Computed values

We ran HSE06 on B1 LaS (remark: the same as its TO mode, since it is a metal in this method) and found that its LO phonon at Γ is 264 cm⁻¹.

When CsVO₃ (Pbcm, No. 57) is calculated with PBE+D3, the lattice constant a is 5.492 Å, the lattice constant b is 12.226 Å and the lattice constant c is 5.810 Å. In experiments on CsVO3 (Pbcm), a = 5.393, b = 12.249, c = 5.786 Å (diffraction, on the paper's own axes).

When CePO₄ (P2₁/c, No. 14) is calculated with HSE06+D3, the computed least direct gap is 4.61 eV.

We ran revPBE on rutile-type ZnF₂ (remark: without LO-TO splitting) and found that its top optical phonon is 460 cm-1. Experimentally, it has a highest zone-centre phonon of 522 cm⁻¹ (rutile, single crystal, B2g, Raman).

When Mg₇Si₄O₁₄(OH)₂ (C2, No. 5) is calculated with revTPSS, the energy of formation is -2.64 eV/atom.

When Cs₂ZnGe₃S₈ (P2₁/c, No. 14) is calculated with rev-vdW-DF2 (remark: it relaxed far from the starting structure), the energy of formation is -0.77 eV/atom.

We ran r²SCAN, Reuss's bound at 300 K on LaPO4 (P21/c) and found that its bulk modulus is 107 GPa. Measurements on it find a bulk modulus of 117 GPa (polycrystal).

We ran HSEsol on Mn2SiO4 (Pnma) and found that its Debye temperature is 532 K. Experiment gives it a Debye temperature of 533 K (single crystal, from elastic constants, mean sound speed from measured single-crystal elastic constants).